First-principles data

[DFT-HSE06] rock-salt aluminum nitride, -2% strain applied along the [110] axis: computed direct band gap = 7.456 eV, hole effective mass mh* harmonically averaged over directions = 0.562 m_0, strain energy per atom = 6.395 meV atom⁻¹, axial stress under uniaxial loading (tensile positive) = -12.61 GPa; vs measured: AlN (F-43m): smallest direct gap = 5.93 eV (film, spectroscopic ellipsometry)
[MACE-MPA-0 (machine-learned potential)] strontium metaniobate (Pmma, no. 51): lowest Γ-point phonon frequency excluding acoustic modes (imaginary reported as negative) = -134.4 cm^-1
[PET-OMat-S (machine-learned potential)] NiInCo4 (P-6m2, no. 187): second-order elastic constant C44 = 60.99 GPa, Poisson's ratio (Voigt–Reuss–Hill average) = 0.325, polycrystalline longitudinal sound velocity = 5.007 km/s, isotropic aggregate VS = 2.551 km/s, Debye temperature from elastic wave velocities = 364.0 K
[DFT-r2SCAN] HfNiGa (P-62m), +3% uniaxial strain along [0001]: D(E) averaged from about 0.2 eV below to about 0.2 eV above EF = 0.379 states/eV per atom